Computed values

Q: What does DFT-PBE give for MnFePt6 (P4/mmm)?
A: The average volume per atom is 15.0 A^3/atom.

Q: What does DFT-PBE give for Al2AsInLu2 (Amm2, no. 38)?
A: The average volume per atom is 21.3 A^3/atom.

Task: estimate the DFT-PBEsol result for L12 Pd3Fe (Pm-3m).
Answer: average volume per atom 14.1 A^3/atom

Experiment gives In (I4/mmm) a volume of 26.02 Å³/atom (diffraction).
Q: What does DFT-PBE give for fcc In?
A: The average volume per atom is 27.5 A^3/atom.

Task: estimate the DFT (r2SCAN) result for CuSn4 (Ccce, no. 68).
Answer: average volume per atom 24.0 A^3/atom

Q: What does CHGNet 0.3.0 (machine-learned potential) give for S2Sn (I-42d, no. 122) (remark: doubtful: it relaxed to a cell whose proportions differ from the given one's by over 8%)?
A: The average volume per atom is 28.6 A^3/atom.

Task: estimate the MACE-MPA-0+D3(BJ) (machine-learned potential) result for AlGaIn2O8Zn2 (C2/m, no. 12).
Answer: average volume per atom 11.5 A^3/atom

Experiment gives GeO2 (P42/mnm) a volume of 9.21 Å³/atom (diffraction).
Task: estimate the MACE-MPA-0 (machine-learned potential) result for argutite (GeO2).
Answer: average volume per atom 9.7 A^3/atom

Task: estimate the PET-OMat-S+D3(BJ) (machine-learned potential) result for Ga3H2P3 (R3m, no. 160).
Answer: average volume per atom 17.3 A^3/atom

As measured, O2Zr (P42/nmc) has a volume of 11.16 Å³/atom (diffraction).
Task: estimate the rigid-ion Morse (force field) result for O2Zr (P42/nmc, no. 137) (remark: doubtful).
Answer: average volume per atom 11.0 A^3/atom

Task: estimate the MACE-MPA-0+D3(BJ) (machine-learned potential) result for Sr3SnHf2O9 (Cmmm).
Answer: average volume per atom 13.8 A^3/atom

Task: estimate the PBE+D3(BJ) result for In2SSe (P-3m1, no. 164).
Answer: average volume per atom 27.9 A^3/atom

Task: estimate the PET-OMat-S+D3(BJ) (machine-learned potential) result for WMoSe4 (C2/m).
Answer: average volume per atom 19.9 A^3/atom

In the lab, O5Ta2 (Pmmm) shows a volume of 12.73 Å³/atom (diffraction).
Task: estimate the DFT-PBE result for O5Ta2 (Cmmm, no. 65).
Answer: average volume per atom 14.2 A^3/atom

Q: What does PBE+D3(BJ) give for AsClLuTl (R3m, no. 160)?
A: The average volume per atom is 28.0 A^3/atom.

Task: estimate the PBE+D3(BJ) result for NbS2Se2W (Pmm2, no. 25).
Answer: average volume per atom 19.2 A^3/atom

Task: estimate the DFT-PBEsol result for Al3InGaP3As2 (Pm).
Answer: average volume per atom 22.3 A^3/atom

In the lab, Nb (Im-3m) shows a volume of 18.07 Å³/atom (diffraction).
Task: estimate the DFT-PBEsol result for Nb.
Answer: average volume per atom 17.5 A^3/atom

Q: What does EAM (force field) give for Co2FeNi (R3m, no. 160)?
A: The average volume per atom is 11.2 A^3/atom.

In experiments on S2W (R3m), the volume is 17.74 Å³/atom (diffraction).
Task: estimate the r2SCAN+D3(BJ) result for 3R-S2W (R3m, no. 160).
Answer: average volume per atom 18.0 A^3/atom

Task: estimate the SevenNet-0 (machine-learned potential) result for CdO6Zn5 (P3m1, no. 156).
Answer: average volume per atom 13.1 A^3/atom

Q: What does MACE-MPA-0+D3(BJ) (machine-learned potential) give for AlInO3 (Cm, no. 8)?
A: The average volume per atom is 11.2 A^3/atom.

Task: estimate the Stillinger-Weber (force field) result for Cd2STe (P-4m2, no. 115).
Answer: average volume per atom 29.1 A^3/atom

Task: estimate the DFT-PBEsol result for GeSiTi2 (Pmn21, no. 31).
Answer: average volume per atom 15.1 A^3/atom

In the lab, Ti (P63/mmc) shows a volume of 17.66 Å³/atom (diffraction).
Task: estimate the MEAM (force field) result for hexagonal close-packed Ti.
Answer: average volume per atom 17.4 A^3/atom

Task: estimate the DFT (r2SCAN) result for BCLa (I4mm, no. 107).
Answer: average volume per atom 19.0 A^3/atom

As measured, BaO3Zr (Pm-3m) has a volume of 14.73 Å³/atom (diffraction).
Q: What does rigid-ion Morse (force field) give for BaO3Zr (Imma, no. 74) (remark: doubtful)?
A: The average volume per atom is 14.8 A^3/atom.

Q: What does SevenNet-0 (machine-learned potential) give for chalcopyrite MgSnAs2 (I-42d)?
A: The average volume per atom is 28.7 A^3/atom.

Q: What does DFT-PBEsol give for C2PbSi (P3m1, no. 156)?
A: The average volume per atom is 13.9 A^3/atom.

Q: What does DFT-PBE give for Li4O4Sn (P-1, no. 2)?
A: The average volume per atom is 11.4 A^3/atom.

Q: What does PET-OMat-S (machine-learned potential) give for AlInLi2O16W4 (C2, no. 5)?
A: The average volume per atom is 11.4 A^3/atom.

Q: What does DFT-PBE give for AgBr2Cu (P3m1, no. 156)?
A: The average volume per atom is 27.0 A^3/atom.